First-principles data

Crystal, Space group, System, experiment, Theory, Remark, Result
Sc3AlO6, Cmc21, -, -, HSE06, -, theoretical min. direct gap 6.03 eV; density ρ 3.95 g/cm³; signed distance to the hull of all other phases (positive above) 80 meV/atom
strontium lead oxide SrPbO2, "C2/c, No. 15", -, -, r2SCAN+rVV10, -, atomic volume 17.5 A^3/atom
SnSe2, P21/c, (001) surface, -, r2SCAN+rVV10, -, specific surface energy 0.10 J m-2
Sc3MoN4, I-43m, -, -, HSE06, -, theoretical E_gap 1.58 eV
CdZn4Te5, I-4, -, -, HSE06, -, theoretical min. direct gap 2.00 eV; theoretical band gap including spin-orbit coupling 1.69 eV; density ρ 5.57 g/cm³; signed distance to the hull of all other phases (positive above) 5 meV/atom
intermetallic LaNi2Rh3, "P6/mmm, No. 191", -, -, r²SCAN, -, "phonon-limited resistivity at room temperature along the most conductive direction (r2SCAN, with any spin-orbit correction) 24.74 μΩ cm"
yttrium pyrogermanate, "P43212, No. 96", -, -, HSEsol, -, formation energy per atom -2.81 eV per atom
yttrium rhodium germanide YRhGe2, "Immm, No. 71", -, -, r²SCAN, -, B_0 122 GPa
ordered ZrSn0.5Si1.5, "Pmmn, No. 59", -, -, r²SCAN, -, B_0 112 GPa
(111)-oriented half-Heusler TiNiSb surface, -, -, -, r2SCAN+rVV10, -, specific surface energy 1.40 J m-2
delafossite AgScO2, "R-3m, No. 166", -, -, G0W0 with the Bethe-Salpeter equation (from r2SCAN), -, lowest G₀W₀-BSE excitation energy at Q = 0 4.02 eV; theoretical binding energy of the exciton associated with the optical gap 0.33 eV
calcium rhodium carbide Ca3RhC4, "C2/m, No. 12", -, -, r²SCAN, -, ratio of the second-largest to the largest principal plasma energy 0.98; solar absorptance α_s (flat surface) 69 %; visible light transmittance of a film 10 nm thick 53 %; plasmonic quality factor −ε_1/ε_2 at 633 nm 0.00; reflectance (633 nm) 26 %; reflectance difference between polarizations at 633 nm 10 points
Ti2CS, P63/mmc, -, -, r²SCAN, -, formation energy per atom -1.43 eV per atom
strontium copper selenide SrCu3Se3, "R-3, No. 148", -, -, r2SCAN+rVV10, -, net magnetic moment μ 0.00 μB per atom
spinel CuInSnS4, "Imma, No. 74", carriers: holes, -, "HSE06 with spin-orbit coupling where it matters, averaged at 300 K, over all directions", -, average hole effective mass (HSE06) 0.99 m_0
cerium hafnium oxide CeHf3O8, "P-1, No. 2", -, -, r2SCAN+rVV10, -, formation energy per atom -3.78 eV per atom
Sr3TaAs3O, "Pnma, No. 62", -, "volume 27.70 Å³/atom (293 K, diffraction)", HSE06, -, atomic volume 28.0 A^3/atom
bismuth indium selenide BiInSe3, "R3m, No. 160", -, -, strained cells' stresses (r2SCAN+rVV10), -, longitudinal elastic constant supplied to AMSET 55 GPa
Ba7As3, P63mc, -, -, r²SCAN, -, formation energy per atom -1.00 eV per atom
Ba2Zn, I4/mmm, -, -, vdW-DF-cx, -, net magnetic moment μ 0.00 μB per atom
arsenic(III) sulfide, "Pnma, No. 62", -, -, r2SCAN's bands fitted to HSE06's (with spin-orbit coupling), -, SOC-included HSE06 gap of the input bands 1.76 eV
Mg3Bi2Te, C2/m, -, -, r2SCAN+rVV10, -, density ρ 6.37 g/cm³; signed distance to the hull of all other phases (positive above) 150 meV/atom; atomization energy per atom 2.54 eV per atom; D(E_F) 0.24 per eV per atom
orthorhombic indium monosulfide, "Pnnm, No. 58", -, "smallest direct gap 2.58 eV (orthorhombic, single crystal, 10 K, optical absorption), band gap 1.9 eV (orthorhombic), density 5.18 g/cm³", HSEsol, -, theoretical min. direct gap 2.48 eV; theoretical band gap including spin-orbit coupling 2.04 eV; density ρ 5.18 g/cm³; signed distance to the hull of all other phases (positive above) -42 meV/atom
tetradymite-type Bi2Te2Se, R-3m, "temperature: 300, bands: hse06, carriers: holes, doping: 19", -, "strained cells' levels (r2SCAN, without spin-orbit coupling)", -, deformation potential E_def of the valence band 4.5 eV
silver magnesium gallium sulfide AgMg2GaS4, "I-42m, No. 121", "bands: hse06, direction: fastest, kelvin: 300, field: 100, length: 50, mass: 0.26", -, "ensemble Monte Carlo (on r2SCAN's valleys corrected by HSE06, with an input set by hand)", with an input chosen by hand, average electron velocity over the first 50 nm at 100 kV/cm 1.36 10⁷ cm/s; Monte Carlo electron mobility along the field 290 cm²/(V s)
tantalum cobalt boride TaCo2B2, "I4/mmm, No. 139", "(116) face, non-spin-polarized", -, r²SCAN, -, specific surface energy 3.29 J m-2
samarium iridium antimonide SmIrSb, "Pnma, No. 62", (100) face, -, r2SCAN+rVV10, -, electron work function 2.53 eV
potassium calcium bismuth chloride KCaBiCl6, "P-31c, No. 163", -, -, "AMSET without the carriers' screening of phonons (r2SCAN's bands fitted to HSE06's, with spin-orbit coupling)", -, "POP share of the total electron scattering rate at 900 K (pure crystal) 65 %; AMSET peak σS² along the most favourable axis divided by σS² along the least favourable axis at equal n-type doping and 900 K 37.7; peak n-type thermoelectric power factor S²σ at 900 K along the most favorable axis, from AMSET 0.0 μW/(cm K²); AMSET n-type conductivity at 900 K for n = 10¹⁹ cm⁻³ 0.00 S/cm; electron mobility at n = 10¹⁹ cm⁻³ and 900 K (AMSET) 0.0 cm²/(V s)"
lanthanum molybdenum oxide La6MoO12, "R-3, No. 148", -, -, r2SCAN+rVV10, -, atomic volume 15.8 A^3/atom
neodymium gallium selenide Nd2Ga2Se, "R-3m, No. 166", -, -, r²SCAN, "without scattering by electrons; metallic, and in good metals electrons carry most of the heat; the lattice part leaves out scattering by electrons, so may be too high", r2SCAN-BTE κ_l ∥ a at room temperature 11.22 W m-1 K-1; b-axis lattice thermal conductivity at room temperature from the Boltzmann transport equation with r2SCAN 11.22 W m-1 K-1; κ_L along c at room temperature (r2SCAN-BTE) 7.54 W m-1 K-1; r2SCAN-BTE orientationally averaged lattice thermal conductivity at room temperature in the isotopically pure limit 10.54 W m-1 K-1; maximum directional lattice thermal conductivity at room temperature from the Boltzmann transport equation with r2SCAN 11.22 W m-1 K-1
calcium hafnium oxide Ca6HfO8, "Fm-3m, No. 225", -, -, r2SCAN+rVV10, -, atomic volume 14.3 A^3/atom
Mg4ZnO5, I4/m, -, -, vdW-DF3-opt2, -, net magnetic moment μ 0.00 μB per atom